DFT results

CuAl3Sb2Te2 (space group Pmc21) / DFT-r2SCAN / magnetic moment 0.00 μB per atom
ZnIn3As3Te (space group R3m) / r²SCAN+rVV10 / bulk modulus 57 GPa
HfCo₈ (space group I4/mmm) / DFT-r2SCAN / V/N 11.7 A^3/atom
RuBe₄Si (space group F-43m), temperature: 300 / Boltzmann equation in PET-MAD, on a structure that the potential relaxed and DFT didn't / average phonon broadening relative to mode frequency at room temperature from the BTE with a machine-learning force field 0.91 % / relative weight of the Wigner coherence term in κ_lat at room temperature (BTE with an ML interatomic potential) 2.14 % / fractional four-phonon scattering rate Γ4/Γ_tot of heat-carrying phonons at room temperature from the Boltzmann transport equation (BTE) using an ML interatomic potential 4.5 % / mean free path above which phonons carry half of the heat at room temperature (Boltzmann transport, machine-learned potential) 31.3 nm
Ag2PdO3 (space group Imma) / DFT-HSE06 / calculated band-gap energy 0.44 eV
CaSc3O2N2 (space group Cmmm) / DFT-r2SCAN / optical transmission window width above the lowest-energy plasmon 1.19 eV / energy width of the hyperbolic regime 0.00 eV / chroma 37 / CIELAB lightness 24 / CIE a* 25 / b* (yellowness/blueness) -27
galena (PbS) / HSEsol / static relative permittivity 218.3; vs measured: static permittivity = 170 (rock salt, low-frequency)
GaSiAsSe (space group R3m), carriers: holes / PBEsol, with HSE06's band energies / acoustic-phonon share of the inverse hole mobility 1/μh (nearest 5%) 20 % / hole density-of-states effective mass (HSE06 bands) 0.50 m0
Ag₂CdSnS₄ (space group I-4), temperature: 300 / Boltzmann equation in PET-MAD, on a structure that the potential relaxed and DFT didn't / relative weight of the Wigner coherence term in κ_lat at room temperature (BTE with an ML interatomic potential) 20.90 % / fractional four-phonon scattering rate Γ4/Γ_tot of heat-carrying phonons at room temperature from the Boltzmann transport equation (BTE) using an ML interatomic potential 33.5 % / mean free path above which phonons carry half of the heat at room temperature (Boltzmann transport, machine-learned potential) 11.0 nm / lattice thermal conductivity along the a axis at room temperature from the Boltzmann transport equation with a machine learning interatomic potential 0.59 W m⁻¹ K⁻¹ / phononic thermal conductivity κph parallel to the crystallographic b axis at room temperature from the BTE with a machine learning potential (MLP) 0.59 W m⁻¹ K⁻¹ / lattice thermal conductivity along the c axis at room temperature (BTE, MLIP) 0.52 W m⁻¹ K⁻¹
SrY₂Te₄ (space group P2/m) / strained cells' stresses (r²SCAN+rVV10) / longitudinal elastic constant supplied to AMSET 64 GPa
CdGeSb₂Te₄I₂ (space group P-3m1) / DFT-r2SCAN / modulus of rigidity 11 GPa / E 26 GPa
LiCd₂AlTe₄ (space group Pmn2₁) / at 0 K, r²SCAN+rVV10 / largest clamped electro-optic coefficient 4.45 pm/V / maximum clamped electro-optic figure of merit n³r 72.9 pm/V / maximum ratio of clamped n³r to the dielectric constant in the field direction 7.91 pm/V
NaWN2 (space group R-3m) / r²SCAN, from the optical spectrum / ħω_p (Drude) 4.91 eV
CdSiSb₂ (space group I-42d), temperature: 300 / Boltzmann equation in PET-MAD, on a structure that the potential relaxed and DFT didn't / relative weight of the Wigner coherence term in κ_lat at room temperature (BTE with an ML interatomic potential) 1.21 % / fractional four-phonon scattering rate Γ4/Γ_tot of heat-carrying phonons at room temperature from the Boltzmann transport equation (BTE) using an ML interatomic potential 16.2 % / mean free path above which phonons carry half of the heat at room temperature (Boltzmann transport, machine-learned potential) 210.6 nm / lattice thermal conductivity along the a axis at room temperature from the Boltzmann transport equation with a machine learning interatomic potential 8.03 W m⁻¹ K⁻¹ / phononic thermal conductivity κph parallel to the crystallographic b axis at room temperature from the BTE with a machine learning potential (MLP) 8.03 W m⁻¹ K⁻¹ / lattice thermal conductivity along the c axis at room temperature (BTE, MLIP) 7.55 W m⁻¹ K⁻¹
La2BiO2 (space group Cmce), (312) surface / r²SCAN+rVV10 / surface energy per unit area 0.87 J/m²
PdBe2 (space group Fd-3m) / DFT-PBEsol / ΔHf -0.42 eV per atom
CaMn4O5 (space group I-4) / r²SCAN+U / r²SCAN+U fraction of the positive part of CTE(300 K) compensated by modes with γi < 0 72 % / mean linear CTE at room temperature (r2SCAN+U, full QHA) 1.8 ppm/K
CoSbSe (space group P2₁3), (201) slab, spin-paired calculation / DFT-r2SCAN / surface energy per unit area 0.99 J/m²
Ga2AlAs3 (space group C2), (223) surface / DFT-r2SCAN / surface energy per unit area 0.77 J/m²
Be₃PdTe₄ (space group P-4m2), temperature: 300 / Boltzmann equation in r²SCAN+rVV10 / Tr(κL)/3 at room temperature from DFT (r2SCAN) and the Boltzmann transport equation 19.75 W m⁻¹ K⁻¹ / lattice thermal conductivity along the least conductive direction at room temperature (dispersion-corrected r2SCAN) 5.86 W m⁻¹ K⁻¹ / lattice thermal conductivity anisotropy κ_max/κ_min at room temperature (dispersion-corrected r2SCAN) 4.6 / wave-like tunneling fraction of the lattice thermal conductivity at room temperature from the Boltzmann transport equation with r2SCAN 0.49 %
SiO₂ (space group P4₂/nmc) / DFT-HSE06 / calculated band-gap energy 6.78 eV; vs measured: SiO2 (phase not stated): band gap = 9.0 eV (300 K)
CeCo4B4-type YRh₄B₄ / linear response in PBEsol / λep 1.02; vs measured: electron–phonon coupling constant = 0.69 (by McMillan's formula, from Tc and Debye temperature)
KYTe₂ (space group R-3m), (10-11) slab / DFT-r2SCAN / surface energy per unit area 0.44 J/m²
Cs₇Ag₃ (space group P-3m1), (0001) slab / DFT-PBEsol / surface energy per unit area 0.05 J/m²